{"compound": "CsCl-type TmCd", "method": "LAK", "incompressibility [GPa]": 61}
{"compound": "BiMn2O5", "space_group": "Pbam", "expt.": "bulk modulus 138 GPa (synchrotron powder XRD in diamond anvil cell)", "method": "r2SCAN, Reuss's bound, as under hydrostatic pressure", "incompressibility [GPa]": 140}
{"compound": "magnesite (magnesium carbonate)", "expt.": "bulk modulus 103 GPa (calcite structure, powder, 300 K, high-pressure synchrotron XRD)", "method": "vdW-DF2, Reuss's bound, as under hydrostatic pressure", "incompressibility [GPa]": 101}
{"compound": "NbN", "space_group": "Fm-3m", "expt.": "bulk modulus 348 GPa", "method": "LAK", "incompressibility [GPa]": 302}
{"compound": "antifluorite Mg2Ge", "space_group": "Fm-3m", "expt.": "bulk modulus 54.6 GPa (Voigt average from measured stiffnesses)", "method": "BEEF-vdW", "incompressibility [GPa]": 50}
{"compound": "γ′-trinickel aluminide", "expt.": "bulk modulus 179 GPa (from single-crystal elastic moduli)", "method": "r2SCANh", "incompressibility [GPa]": 200}
{"compound": "manganese(II) metasilicate clinopyroxene", "expt.": "bulk modulus 102 GPa (clinopyroxene P21/c)", "method": "r2SCAN+D3, Reuss's bound, as under hydrostatic pressure", "remark": "D3 may have made this false", "incompressibility [GPa]": 75}
{"compound": "dilithium tetraborate", "space_group": "I41cd, no. 110", "method": "MS2, Reuss's bound, as under hydrostatic pressure", "incompressibility [GPa]": 38}